Calculated properties

Y₄Rh₃Pt (space group P4/mmm, No. 123)
functional: DFT-PBEsol
D(E) averaged from about 0.2 eV below to about 0.2 eV above EF: 0.506 states/eV per atom

RaCr₂Bi₂ (space group I4/mmm, No. 139)
functional: DFT-r2SCAN
net magnetization: 0.00 Bohr magnetons per atom

Hf2ScN (space group P63/mmc)
functional: MACE-MPA-0 (machine-learned potential)
average volume per atom: 17.4 Å³/atom

CaLaIr₃Rh (space group R3̄m, No. 166)
functional: BLYP
D(E) averaged from about 0.4 eV below to about 0.4 eV above EF: 0.801 states/eV per atom

Zr3Co2PdAl3 (space group P-62m)
functional: DFT-PBEsol
D(E) averaged from about 0.2 eV below to about 0.2 eV above EF: 0.554 states/eV per atom

Ga2Al2Se3S (space group P3m1), at 3 GPa
functional: r2SCAN+D3(BJ)
average volume per atom: 22.1 Å³/atom

CrNi₂Ga (space group Pm3̄m, No. 221)
functional: MACE-MPA-0 (machine-learned potential)
remark: not the ground state
C11: 134.9 GPa
C12: 151.7 GPa
C44: 103.3 GPa

IrN2 (space group P21/c), -2.25% biaxial strain in the (100) plane
functional: PET-MAD-S 1.6 (machine-learned potential)
E_strain: 24.39 meV/atom
mean biaxial stress (tension positive): -19.56 GPa

WMo₄Si₃ (space group I4/mcm, No. 140), shear strain of +1.5% between the [100] and [001] directions
functional: DFT-r2SCAN
average nearest-neighbor distance: 2.510 Å
shortest Si–X distance (X in the first shell): 2.468 Å
longest center-to-vertex distance in the Si coordination polyhedron: 2.841 Å

Cu3Co5O8 (space group C2/m)
functional: PBE+U
net magnetization: 0.12 Bohr magnetons per atom

Mg4ZnS4Se (space group P1)
functional: DFT-r2SCAN
calculated direct band gap: 3.614 eV

IrCoRhAl₄ (space group Amm2, No. 38), ε_biax = -2% in the (001) plane
functional: BEEF-vdW
D(E) averaged from about 0.2 eV below to about 0.2 eV above EF: 0.409 states/eV per atom
E_strain: 12.97 meV/atom
mean biaxial stress (tension positive): -7.385 GPa

BaLa₃Te₄ (space group Cmmm, No. 65)
functional: PET-MAD-S 1.6 (machine-learned potential)
average volume per atom: 35.7 Å³/atom

TaNb₂MoCo₈ (space group P3m1, No. 156)
functional: DFT-PBEsol
E_f: -0.17 eV per atom

TlRbLi2Te2 (space group P4mm)
functional: DFT-r2SCAN
electron band mass: 0.42 m0

Nb₃Pd₄Si₄ (space group Immm, No. 71), keeping the Zr₃Pd₄Si₄ lattice
functional: DFT-r2SCAN
average nearest-neighbor distance: 2.483 Å
mean first-shell distance ⟨R⟩ for the Nb site: 2.931 Å

C28H12F4N4O2S2 (space group P-1), at 2 GPa
functional: PET-OMat-S+D3(BJ) (machine-learned potential)
average volume per atom: 10.1 Å³/atom
experimental value: C28H12F4N4O2S2 (P-1) at ambient pressure: volume 11.58 Å³/atom (298 K, diffraction)

Zr3TiO8 (space group P-43m)
functional: DFT-HSE06
remark: doubtful
electron band mass: 2.50 m0

ordered SnSe₀.₅Te₀.₅, 2D form
functional: DFT-HSE06
lattice parameter along the a axis: 4.345 Å
b-axis lattice constant: 4.649 Å
average nearest-neighbor distance: 2.780 Å
thickness d from the bottommost to the topmost atom: 2.865 Å
shortest Te–X distance (X in the first shell): 2.903 Å
longest center-to-vertex distance in the Te coordination polyhedron: 3.353 Å

Ni4TiSi3 (space group Cmm2)
functional: DFT-r2SCAN
lowest ω_opt(Γ) (< 0 if imaginary): 106.4 cm⁻¹

Na₂NiH₄ (space group I4/mmm, No. 139)
functional: PBEsol+DMFT
largest persistent d-electron local moment in the paramagnet: 0.071 Bohr magnetons
max. instantaneous d moment: 0.969 Bohr magnetons
quasiparticle mass renormalization: 1.201

ordered Hf₀.₂₅Zr₀.₇₅Se₃ (space group Cm, No. 8)
functional: HSE06+D3
shortest Se–X distance (X in the first shell): 2.332 Å
longest center-to-vertex distance in the Se coordination polyhedron: 2.876 Å

V₄WC₄N (space group R3̄m, No. 166), keeping the Ti₄WC₄N lattice
functional: AM05
D(E) averaged from about 0.2 eV below to about 0.2 eV above EF: 0.594 states/eV per atom

ordered In₀.₂₅Ga₀.₇₅P₀.₂₅Sb₀.₇₅ (space group Amm2, No. 38), ε_biax = +1.5% in the (100) plane
functional: DFT-r2SCAN
lattice parameter along the a axis: 4.268 Å
b-axis lattice constant: 8.699 Å
unit-cell parameter c: 12.34 Å
ρ: 5.223 g/cm³
average nearest-neighbor distance: 2.557 Å
shortest Sb–X distance (X in the first shell): 2.630 Å

Au₃PO₄ (space group P4̄3m, No. 215)
functional: DFT-r2SCAN
D(E) averaged from about 0.2 eV below to about 0.2 eV above EF: 0.245 states/eV per atom

TiFe2Al (space group P4/mmm)
functional: DFT-PBEsol
E_f: -0.44 eV per atom

Ag₂CrGaO₄ (space group C2/m, No. 12)
functional: DFT-PBEsol
hole effective mass mh* harmonically averaged over directions: 3.394 m0
maximum local spin moment: 2.693 Bohr magnetons

antimony pentachloride (space group P6₃/mmc, No. 194), external pressure of 1.5 GPa
functional: DD-RSH-CAM
calculated energy gap: 4.43 eV

Sr3Ge2O7 (space group I4/mmm), +1.5% uniaxial strain along [110]
functional: DFT-PBEsol
average volume per atom: 12.2 Å³/atom

TiTa₃B₄ (space group Pmm2, No. 25)
functional: PBEsol+DMFT
largest persistent d-electron local moment in the paramagnet: 0.060 Bohr magnetons
max. instantaneous d moment: 1.559 Bohr magnetons
quasiparticle mass renormalization: 1.028

SrAgCl₆ (space group R3̄m, No. 166)
functional: DFT-HSE06
calculated energy gap: 0.00 eV

Hf₂Nb₃MoN₆ (space group Amm2, No. 38), ε_biax = -2% in the (001) plane
functional: DFT-HSE06
average volume per atom: 10.4 Å³/atom